Calculations on spinel ZnCr2S4 (Fd-3m, no. 227) with HSE06+D3 (remark: D3 may have made this false; the highest polar mode's) yield a zone-center transverse-optic mode frequency ω_TO of 391 cm-1. With HSE06+D3, we obtain for tremolite Ca2Mg5Si8O22(OH)2 (remark: of the electrons alone, at long wavelengths) a refractive index of 1.61 and a birefringence Δn of 0.0281. Experiment gives Ca2Mg5Si8O22(OH)2 (C2/m) a refractive index of 1.622 (tremolite, at 589 nm, single value for birefringent mineral) and a size of the birefringence of 0.0265 (tremolite, single crystal). With r2SCAN+D3, we obtain for scheelite-type LiLuF4 an a of 5.089 Å and a c of 10.488 Å. Measurements on LiLuF4 (I41/a) find a = 5.13, c = 10.55 Å. With PBE+D3, we obtain for GdAl2 (Fd-3m, no. 227) a μ_spin(Gd) of 7.17 μB. Calculations on AuSe (C2/m, no. 12) with r2SCAN0 yield a calculated smallest valence-to-conduction band separation at the same k-point of 2.59 eV. With HSE06, Reuss's bound, as under hydrostatic pressure, we obtain for titanite-type CaSi2O5 a B_0 of 172 GPa. As measured, it has a bulk modulus of 178.2 GPa (titanite structure, A2/a, isothermal, high-pressure phase, K' fixed at 4, high-pressure X-ray diffraction). With PBE0, we obtain for marshite (CuI) a Debye temperature of 177 K. Experimentally, CuI (F-43m) has a Debye temperature of 181 K (zincblende). With LAK, we obtain for Bi2Hg3S2Cl8 (C2/m, no. 12) an a of 13.302 Å, a b-axis length of 7.569 Å, a c of 9.466 Å and a unit-cell angle β of 116.88 °. In experiments on it, a = 12.938, b = 7.383, c = 9.261 Å (on the paper's own axes).